First-principles data

Calculations on monoclinic PbBiO2F in Cm with DFT (r2SCAN) yield a crystallographic density Dx of 8.81 g cm⁻³ and a cohesive energy Ec of 3.99 eV per atom.
With DFT (r2SCAN), we obtain for RbAuC2 in P4/mmm a clamped-ion permittivity ε∞ computed with the r2SCAN functional of 3.75.
Calculations on orthorhombic TaFeGe in Pnma with DFT (r2SCAN) yield a computed band-gap energy of 0.00 eV.
Calculations on cubic KPdCrF6 in F-43m with hybrid DFT (HSE06) yield a volume per atom of 15.1 Å^3/atom.
Calculations on YCuOSe in R-3m with r2SCAN+rVV10 yield a volume per atom of 16.6 Å^3/atom.
With DFT (r2SCAN), we obtain for orthorhombic BaMnO2 in Cmcm a crystallographic density Dx of 5.53 g cm⁻³, an energy above the lowest-energy combination of other phases of 94 meV per atom, a cohesive energy Ec of 5.07 eV per atom and a DOS(EF) of 0.17 per eV per atom.
Calculations on monoclinic gallium phosphate (GaPO4) in C2 (gap: HSE06, wavelength: 589, thickness: 500) with an independent-particle absorption spectrum (r2SCAN, shifted to HSE06's gap) yield an Abbe number Vd of 73.2.
Calculations on trigonal NaAl(CO3)2 in P-31c with DFT (r2SCAN) yield a net spin moment of 0.00 μB per atom.
Calculations on Mg3Hf2Ta2S8 in Cm with DFT (r2SCAN) yield an E_form of -1.48 eV per atom.
Calculations on hexagonal CsPtO3 in P63/mmc with vdW-DF3-opt2 yield an E_form of -1.01 eV per atom.
With DFT (r2SCAN), we obtain for tetragonal Mn2Ir2Al in P4/mmm a net spin moment of 0.03 μB per atom.
With hybrid DFT (HSE06), we obtain for orthorhombic KLiO in Cmce a computed band-gap energy of 4.12 eV.
Calculations on orthorhombic Cs2GaAlH4 in Pmma with the Wannier-Mott model (on r2SCAN's masses and permittivity) (remark: by the Wannier-Mott model) yield a computed Eb of the optical-gap exciton of 0.11 eV.
With r2SCAN+rVV10, we obtain for tetragonal manganese telluride (MnTe) in I4/mmm an E_form of -0.48 eV per atom. In the lab, MnTe (P63/mmc) shows a formation enthalpy of -108.7 kJ/mol, or -0.5633 eV/atom (298 K).
Calculations on orthorhombic K2PtSe2 in Immm with rev-vdW-DF2 yield a net spin moment of 0.00 μB per atom.
Calculations on orthorhombic Sn2OF2 in Amm2 with HSE06+D3 yield a volume per atom of 17.7 Å^3/atom. In experiments on Sn2OF2 (C2/m), the volume is 18.87 Å³/atom (diffraction).